DFT results

DFT-PBEsol gives HgZnSSe in R3m, rhombohedral a density of 6.585 g/cm3, an average nearest-neighbor distance of 2.402 angstrom, a lattice parameter a of 4.066 angstrom, a unit-cell parameter c of 19.92 angstrom and an average distance from the Hg site to its 4 nearest neighbors of 2.554 angstrom.
DFT-PBEsol predicts that Zr$_2$CN in P4/mmm, tetragonal has a density of 7.050 g/cm3 and an average nearest-neighbor distance of 2.307 angstrom.
DFT-PBEsol predicts that Ba$_2$TiSnO$_6$ in Fm-3m, cubic ((001) in-plane biaxial strain of -2.4%) has a density of 6.943 g/cm3, an average nearest-neighbor distance of 2.125 angstrom, a distance from oxygen to the closest atom in its first coordination shell of 1.923 angstrom, a distance from O to its farthest first-shell neighbor of 2.108 angstrom and an ε$_{zz}$ (z normal to the (001) plane) of 1.736 %.
DFT-PBEsol predicts that Sb$_2$Si$_2$O$_7$ in Fd-3m, cubic has a density of 5.934 g/cm3, an average nearest-neighbor distance of 1.910 angstrom, a lattice parameter a of 9.732 angstrom and an average distance from the Si site to its 6 nearest neighbors of 1.836 angstrom.
DFT-PBEsol gives Ba2ZrTiO6 in P4/mmm (started as P4mm) a density of 6.170 g/cm3, an average nearest-neighbor distance of 2.175 angstrom, a lattice parameter a of 4.105 angstrom, a unit-cell parameter c of 8.139 angstrom and a shortest Ti–X distance (X any atom) of 1.940 angstrom.
DFT-PBE predicts that Ru$_2$Si$_5$ in P4/mmm, tetragonal has a density of 5.365 g/cm3, an average nearest-neighbor distance of 2.384 angstrom, a lattice parameter a of 2.846 angstrom, a unit-cell parameter c of 26.19 angstrom and a Ru-site bond distance averaged over the first neighbor shell of 2.572 angstrom.
DFT-PBE predicts that CaAgIn$_{10}$ in P6/mmm, hexagonal has a density of 6.053 g/cm3, an average nearest-neighbor distance of 3.193 angstrom, a lattice parameter a of 6.032 angstrom, a unit-cell parameter c of 11.29 angstrom and an average distance from the Ag site to its 6 nearest neighbors of 3.483 angstrom.
DFT-PBE gives Ca2BiVO6 in I4/m a density of 5.408 g/cm3, an average nearest-neighbor distance of 2.050 angstrom, a lattice parameter a of 5.686 angstrom, a unit-cell parameter c of 8.283 angstrom and an average distance from the Bi site to its 6 nearest neighbors of 2.305 angstrom.
DFT-PBEsol predicts that GaAl$_2$N$_3$ in P3m1, trigonal has a density of 4.255 g/cm3, an average nearest-neighbor distance of 1.901 angstrom, a lattice parameter a of 3.124 angstrom, a unit-cell parameter c of 7.650 angstrom and an average distance from the Ga site to its 4 nearest neighbors of 1.936 angstrom.
DFT-PBEsol predicts that RuCoB$_2$ in I-4m2, tetragonal has a density of 8.732 g/cm3, an average nearest-neighbor distance of 1.957 angstrom, a lattice parameter a of 2.933 angstrom, a unit-cell parameter c of 16.06 angstrom and an average distance from the Ru site to its 7 nearest neighbors of 2.288 angstrom.
DFT-PBE predicts that KLaZr2O6 in Imm2 has a density of 5.336 g/cm3, an average nearest-neighbor distance of 2.181 angstrom, a lattice parameter a of 5.900 angstrom, a lattice parameter b of 8.219 angstrom, a unit-cell parameter c of 5.858 angstrom and a shortest Zr–X distance (X any atom) of 2.073 angstrom.
DFT-PBE predicts that AsAlNSb in P3m1, trigonal has a density of 4.651 g/cm3, an average nearest-neighbor distance of 2.187 angstrom, a lattice parameter a of 4.055 angstrom, a unit-cell parameter c of 5.960 angstrom and an average distance from the As site to its 3 nearest neighbors of 2.352 angstrom.
DFT-PBE gives Mg$_2$Zn$_5$STe$_6$ in R3m, rhombohedral a density of 4.723 g/cm3, an average nearest-neighbor distance of 2.635 angstrom, a lattice parameter a of 4.359 angstrom, a unit-cell parameter c of 75.20 angstrom and an average distance from the Mg site to its 4 nearest neighbors of 2.764 angstrom.
PBE+D3(BJ) predicts that AlB$_3$P$_4$ in C2/m, monoclinic has a density of 2.429 g/cm3, an average nearest-neighbor distance of 1.913 angstrom, a lattice parameter a of 27.80 angstrom, a lattice parameter b of 3.173 angstrom, a unit-cell parameter c of 5.682 angstrom and a β angle of the conventional unit cell of 90.03 °.
DFT-PBE predicts that Pb2NbHfO6 in #123 (remark: doubtful) has a density of 9.249 g/cm3, a unit-cell parameter c of 8.249 angstrom and an average distance from the Hf site to its 6 nearest neighbors of 2.078 angstrom.
PBE+D3(BJ) predicts that AlGa$_5$N$_6$ in P-6m2, hexagonal has a density of 4.863 g/cm3, an average nearest-neighbor distance of 1.851 angstrom, a lattice parameter a of 3.207 angstrom and an average distance from the Ga site to its 3 nearest neighbors of 1.851 angstrom.
DFT-PBEsol gives cuprite cuprous oxide a density of 6.269 g/cm3, an average nearest-neighbor distance of 1.833 angstrom, a lattice parameter a of 4.232 angstrom and an average distance from the Cu site to its 2 nearest neighbors of 1.833 angstrom. Experimentally, Cu2O (Pn-3m) has a density of 6 g/cm³ (293 to 298 K) and a = 4.26 Å (cubic).
DFT-PBE predicts that Li$_2$BiPF$_{12}$ in P-1, triclinic has a density of 3.733 g/cm3, an average nearest-neighbor distance of 1.852 angstrom, a lattice parameter a of 5.216 angstrom, a lattice parameter b of 5.409 angstrom, a unit-cell parameter c of 9.084 angstrom and an average distance from the P site to its 6 nearest neighbors of 1.641 angstrom.
DFT-PBE predicts that EuCuP in P6$_3$/mmc, hexagonal has a density of 7.012 g/cm3, an average nearest-neighbor distance of 2.597 angstrom, a lattice parameter a of 4.052 angstrom, a unit-cell parameter c of 8.212 angstrom and an average distance from the Eu site to its 12 nearest neighbors of 3.112 angstrom. Measurements on it find a = 4.123, c = 8.2 Å.
DFT-r2SCAN predicts that CdScS$_2$Cl in P2/m, monoclinic has a density of 3.658 g/cm3, an average nearest-neighbor distance of 2.563 angstrom, a lattice parameter a of 4.096 angstrom, a lattice parameter b of 3.665 angstrom, a unit-cell parameter c of 8.003 angstrom and a β angle of the conventional unit cell of 103.8 °.
DFT (LDA) gives SnSi$_2$ in P3m1, trigonal a density of 4.018 g/cm3, an average nearest-neighbor distance of 2.445 angstrom, a lattice parameter a of 4.080 angstrom, a unit-cell parameter c of 20.06 angstrom and an average distance from the Sn site to its 4 nearest neighbors of 2.544 angstrom.
rev-vdW-DF2 predicts that GeTe (germanium telluride) in P6$_3$/mmc, hexagonal has a density of 6.083 g/cm3, an average nearest-neighbor distance of 3.016 angstrom, a lattice parameter a of 4.156 angstrom, a unit-cell parameter c of 7.307 angstrom and a shortest Ge–X distance (X any atom) of 3.016 angstrom. In the lab, GeTe (rhombohedral, low-temperature, R3m) shows a density of 6.29 g/cm³ (x-ray density).
DFT (LDA) predicts that VB (vanadium monoboride) in Fm-3m, cubic has a density of 5.494 g/cm3, an average nearest-neighbor distance of 2.105 angstrom, a lattice parameter a of 4.211 angstrom and an average distance from the B site to its 6 nearest neighbors of 2.105 angstrom. Measurements on VB (Cmcm) find a density of 5.6 g/cm³ (specific gravity).
DFT-PBEsol predicts that Ag$_2$BaMgP$_2$O$_8$ in P-3m1, trigonal has a density of 5.447 g/cm3, an average nearest-neighbor distance of 1.791 angstrom, a lattice parameter a of 5.333 angstrom and a unit-cell parameter c of 7.022 angstrom.
DFT-PBEsol predicts that Mn$_4$S$_2$TeSe in P-6m2, hexagonal (remark: not the ground state) has a density of 5.964 g/cm3.
DFT-PBE gives TiW$_2$NbO$_8$ in Cmm2, orthorhombic a density of 7.721 g/cm3, an average nearest-neighbor distance of 1.972 angstrom, a lattice parameter a of 6.814 angstrom, a lattice parameter b of 6.933 angstrom, a unit-cell parameter c of 5.794 angstrom and an average distance from the W site to its 6 nearest neighbors of 2.008 angstrom.
DFT-PBEsol gives Au$_2$CuIn in Pmmm, orthorhombic a density of 14.39 g/cm3, an average nearest-neighbor distance of 2.833 angstrom, a lattice parameter a of 3.952 angstrom and an average distance from the Cu site to its 12 nearest neighbors of 2.859 angstrom.
DFT-PBE predicts that Al$_4$Nb$_3$C$_6$ in R-3m, rhombohedral has a density of 5.155 g/cm3, an average nearest-neighbor distance of 2.073 angstrom, a lattice parameter a of 3.267 angstrom, a unit-cell parameter c of 47.97 angstrom and an average distance from the Nb site to its 6 nearest neighbors of 2.284 angstrom.
DFT-PBEsol predicts that TiSi$_5$N$_8$ in F-43m, cubic has a density of 4.073 g/cm3, an average nearest-neighbor distance of 1.850 angstrom, a lattice parameter a of 7.883 angstrom and an average distance from the Ti site to its 4 nearest neighbors of 1.881 angstrom.
DFT-PBEsol predicts that ZnSc2O4 in Fd-3m (+2% biaxial strain in the (001) plane) has a density of 4.350 g/cm3, an average nearest-neighbor distance of 2.051 angstrom, a distance from scandium to the closest atom in its first coordination shell of 2.092 angstrom, a distance from Sc to its farthest first-shell neighbor of 2.121 angstrom and an ε$_{zz}$ (z normal to the (001) plane) of -2.026 %.
DFT-PBE gives cubic perovskite SrNbO3 in Pm-3m (+2.4% biaxial strain in the (001) plane) a density of 5.474 g/cm3, an average nearest-neighbor distance of 2.211 angstrom, a distance from strontium to the closest atom in its first coordination shell of 2.888 angstrom, a distance from Sr to its farthest first-shell neighbor of 2.941 angstrom and an ε$_{zz}$ (z normal to the (001) plane) of -1.355 %.
DFT (LDA) gives MgTe (magnesium telluride) in F-43m, cubic a density of 3.906 g/cm3, an average nearest-neighbor distance of 2.758 angstrom, a lattice parameter a of 6.369 angstrom and an average distance from the Mg site to its 4 nearest neighbors of 2.758 angstrom. In experiments on it, a = 6.42 Å (zincblende). In experiments on MgTe (phase not stated), the density is 3.86 g/cm³.